| compound | space group | system | functional | volume [Å³ per atom] | experimental value |
|---|---|---|---|---|---|
| Mo3Mn | Cmmm, orthorhombic | - | PET-OMat-S (machine-learned potential) | 15 | - |
| Sr2Ti2SnO8 | C2/m | - | r2SCAN | 14 | - |
| Ca3As2P | P-62m, hexagonal | -0.75% [0001] uniaxial strain | HSE06 | 25 | - |
| SrOs2O6 | P-31m, trigonal | - | MACE-MPA-0 (machine-learned potential) | 15 | - |
| ZrRh5 | P2/m | - | MACE-MPA-0 (machine-learned potential) | 15 | - |
| SrN3Cl | P2_1/m, monoclinic | - | r2SCAN+D3(BJ) | 17 | - |
| GaAl3As2Sb2 | P3m1, trigonal | - | PET-OMat-S (machine-learned potential) | 27 | - |
| NbW2Mo | F-43m | - | HISS | 16 | - |
| epsilon-TiO | - | - | AM05 | 10 | TiO (Fm-3m): volume = 9.11 Å³/atom (diffraction) |
| BaO4 | P2/m, monoclinic | - | rVV10 | 16 | - |
| KMg2Cd2P3 | R-3m, rhombohedral | - | LDA | 23 | - |
| CsSnTe2S | P1, triclinic | - | PBEsol | 37 | - |